| formula | symmetry | system | method | remark | result | measured |
|---|---|---|---|---|---|---|
| bcc Mo | - | Pb_Mo defect, 1 out of 32 | r2SCAN | - | electronic DOS in a window of about ±0.4 eV centered on the Fermi energy 0.571 states/eV per atom | - |
| 6H-ZnS | No. 186 | - | HSE06@PBE | - | calculated E_gap 3.2 eV | band gap = 3.84 eV (6H) |
| Au-In-Sn compound AuInSn2 | No. 123 | (1 1 0) facet, 9.7-Å-thick slab | r2SCAN | doubtful: it includes the strain energy of another functional's geometry | surface energy per unit area 0.3 J/m^2 | - |
| (1 0 0) rutile-type SiO2 surface | - | 4.2-Å-thick slab | PBEsol | - | EA 4.2 eV | SiO2 (phase not stated): electron affinity = 0.9 eV |
| GaAlN2 (gallium aluminum nitride) | No. 166 | - | PBEsol | - | calculated E_gap 2.0 eV | - |
| Lu-Al compound LuAl3 | No. 194 | (0001) facet, 4.6-Å-thick slab | PBEsol | doubtful | electronic DOS in a window of about ±0.2 eV centered on the Fermi energy 0.734 states/eV per atom | - |
| TiNiSi2 (titanium nickel silicide) | No. 31 | - | PBE | - | unit cell dimension a 3.807 Å; unit cell dimension b 5.524 Å; c-axis lattice parameter 4.987 Å; density 5.154 g/cm3; mean nearest-neighbour (NN) spacing 2.422 Å; min. internuclear distance 2.367 Å | - |
| SnGe3S4 | Pm | - | PBE0@PBE | - | calculated E_gap 2.0 eV | Ge0.75Sn0.25S (Pnma): band gap = 1.4 eV (nanostructure, diffuse reflectance) |
| TaNbRu2 | P4/mmm | (110) surface, 8.6 Å film | PBEsol | - | mean nearest-neighbour (NN) spacing 2.626 Å; separation of the film's two opposite outermost atomic planes 6.654 Å; min. internuclear distance 2.550 Å | - |
| ThGeO4 | I41/a | (001) surface, 11.5 Å film | LDA | - | calculated E_gap 3.8 eV | - |
| Al4 B1 Sb5 | No. 44 | - | PBE | - | calculated direct gap Eg,dir 0.431 eV | - |
| Ge3 Pd4 Si1 | No. 11 | - | PET-OMat-S (machine-learned potential) | - | mean atomic volume 16 Å^3/atom | - |
| Ba4 Hf2 O12 Pb1 Zr1 | No. 139 | - | HSE03 | - | calculated E_gap 3.5 eV | - |
| Sb3 Sc1 Te6 | - | isolated sheet | PET-OMAD-S (machine-learned potential) | - | formation energy per atom -0.4 eV per atom | - |
| TiMo3N2 (titanium molybdenum nitride) | No. 44 | (0 1 0) facet, 6.3-Å-thick slab | PBEsol | - | workfunction 3.9 eV | - |
| Bi2 O2 Te1 | No. 139 | - | PBE+D3(BJ) | - | formation energy per atom -1.0 eV per atom | - |
| Al4 Ga1 P2 Sb3 | No. 160 | - | SevenNet-l3i5 (machine-learned potential) | - | C44 22.70 GPa; Poisson's ratio from the Hill-averaged bulk and shear moduli 0.302; empirically estimated Vickers hardness 3.801 GPa; isotropic aggregate VP 4.782 km s⁻¹; polycrystalline shear wave velocity 2.548 km s⁻¹; Debye temperature from elastic constants 286.4 K | - |
| Ga3Al2Sb5 (gallium aluminum antimonide) | No. 119 | - | PBEsol | - | calculated largest energy gap near the Fermi level 0.296 eV; calculated E_LUMO − E_HOMO 0.296 eV | Al0.4Ga0.6Sb (alloy, F-43m): band gap = 1.16 eV (300 K, cast ingot, p-type 8.6e17 to 2.8e18 cm-3, optical) |
| (1 1 1) δ′-LiAl3 surface | - | 11.6-Å-thick slab | PBE | - | calculated E_gap 0.0 eV | - |
| Al2 As2 Ga3 In1 Sb4 | No. 5 | - | MACE-MPA-0 (machine-learned potential) | - | incompressibility 48 GPa | - |
| Al-Ni-Ag compound Al4Ni3Ag | No. 166 | - | SevenNet-0 (machine-learned potential) | - | C44 59.12 GPa; highest phonon frequency at q = 0 for the cell used in the calculation 370.0 cm⁻¹; energy relative to the composition-weighted average of AlAg and AlNi in their R-3m forms 56.79 meV/atom; Poisson's ratio from the Hill-averaged bulk and shear moduli 0.371; isotropic aggregate VP 5.578 km s⁻¹; polycrystalline shear wave velocity 2.526 km s⁻¹ | - |
| (0 1 0) Al4 As3 P1 surface | No. 8 | 6.0-Å-thick slab | PBEsol | - | E_vac − E_VBM 5.5 eV | - |
| Ge1 Si7 | No. 12 | neutral Li_i defect, supercell size: 32 atoms | PBE | - | calculated largest energy gap near the Fermi level 0.584 eV; calculated E_LUMO − E_HOMO 0.000 eV | - |
| SiGe5N8 | #6 | germanium-site cerium (site 5 of 5), 1 in 10 | PBEsol | doubtful | c-axis lattice parameter 7.978 Å | - |
| Al1 As2 Ga2 P1 | No. 156 | - | HSE06 | - | calculated largest energy gap near the Fermi level 1.683 eV; calculated E_LUMO − E_HOMO 1.683 eV | - |
| rhombohedral BiI3 | R-3 | - | PET-OMat-S+D3(BJ) (machine-learned potential) | - | mean atomic volume 42 Å^3/atom | volume = 42.23 Å³/atom (diffraction) |
| TiSi (titanium silicide) | No. 62 | Zn_Si defect, biaxial ε∥ = +2.4% on (100), 25% Zn | r2SCAN | - | electronic DOS in a window of about ±0.4 eV centered on the Fermi energy 0.618 states/eV per atom | - |
| TiS (titanium sulfide) | No. 187 | (11-20) facet, 8.2-Å-thick slab | PBE | - | electronic DOS in a window of about ±0.2 eV centered on the Fermi energy 0.891 states/eV per atom | - |
| ScAlO3 (scandium aluminum oxide) | No. 161 | (11-20) facet, 7.7-Å-thick slab | MACE-MPA-0 (machine-learned potential) | - | surface energy per unit area 1.4 J/m^2 | - |
| Re-Ni compound Re3Ni | No. 194 | - | PBE | - | unit cell dimension a 5.407 Å; c-axis lattice parameter 4.368 Å; density 18.54 g/cm3; mean nearest-neighbour (NN) spacing 2.684 Å; min. internuclear distance 2.682 Å | - |
| Ti2CTe2 | I4/mmm | sheet, 1 layer | rev-vdW-DF2 | - | mean nearest-neighbour (NN) spacing 2.378 Å; vertical height h between the lowest and highest atoms 3.924 Å; unit cell dimension a 4.128 Å | - |
| (0 1 0) Ge1 Li4 S6 Si1 surface | No. 8 | 11.8-Å-thick slab | PBE+D3 | doubtful: it includes the strain energy of another functional's geometry | surface energy per unit area 0.4 J/m^2 | - |